Simulation summary

When As2EuPd2Sr in Imm2 is calculated with HISS, the density of states within about 0.4 eV of the Fermi level is 0.441 states/eV per atom, the spin polarisation near the Fermi level is 21.15 % and the largest spin moment on one atom is 6.892 μB.
When Na4O5W in I4 is calculated with SevenNet-l3i5 (machine-learned potential), the elastic constant C44 is 33.37 GPa, the Poisson's ratio (Hill average) is 0.263, the longitudinal speed of sound in a polycrystal is 4.045 km/s, the transverse speed of sound in a polycrystal is 2.296 km/s and the elastic Debye temperature is 320.1 K.
We ran PET-OMat-S (machine-learned potential) on MnS2Te2Zn3 in R-3m (remark: without LO-TO splitting) and found that its top optical phonon is 233 cm⁻¹.
When wurtzite AsGa (biaxially strained by -1.5% in the (11-20) plane) is calculated with DFT (r2SCAN), the computed smallest direct gap is 0.934 eV. In the lab, unstrained AsGa (zincblende, F-43m) shows a band gap of 1.42 eV (300 K, spectroscopic ellipsometry).
We ran PET-OMat-S (machine-learned potential) on CsYMnCl6 in P-31m and found that its volume is 35.1 Å³ per atom.
We ran DFT (LDA) on AlBiS in Cmc21 (-3% biaxial strain in the (001) plane, other dimensions held) and found that its density of states within about 0.2 eV of the Fermi level is 0.127 states/eV per atom.
When Y3ScGa4O12 in Pm is calculated with DFT (PBEsol), the volume is 10.7 Å³ per atom.
We ran PET-OMat-S (machine-learned potential) on Al4AsGa2N5 in P3m1 and found that its shear modulus (Hill average) is 60.43 GPa, its Young's modulus (Hill average) is 158.8 GPa, its elastic constant C11 is 240.0 GPa, its elastic constant C12 is 65.58 GPa, its elastic constant C13 is 120.8 GPa and its elastic constant C33 is 187.3 GPa.
When Bi2S4Sb in Imma (+2% [100] uniaxial strain) is calculated with hybrid DFT (HSE06), the volume is 26.4 Å³ per atom.
When MnNi6Pd5 in Pmm2 is calculated with DFT (PBEsol), the density is 10.40 g/cm³, the mean distance to the nearest neighbour is 2.523 Å, the lattice constant a is 2.650 Å, the lattice constant b is 4.218 Å, the lattice constant c is 13.42 Å and the mean distance from the Mn site to its 12 nearest neighbours is 2.545 Å.
When Mg2Zn2Se3Te in C2 is calculated with vdW-DF-C09, the computed band gap is 1.92 eV.
We ran DFT (r2SCAN) on PbTa8 in I4/mmm and found that its computed band gap is 0.00 eV.
We ran DFT (PBEsol) on Be2Cd3SSe4 in I-4m2 (biaxially strained by +1.5% in the (001) plane) and found that its computed band gap is 1.01 eV.
When Hg3SSe5Zn3 in P3m1 is calculated with DFT (PBEsol), the lowest optical phonon at the zone centre (negative if imaginary) is 17.25 cm⁻¹.
When Co8Mn4Pb3Si in R-3m is calculated with DFT (r2SCAN), the volume is 13.2 Å³ per atom.
When B6NAs5 in Pmm2 (on the lattice of B6NP5) is calculated with DFT (PBEsol), the computed band gap is 0.00 eV.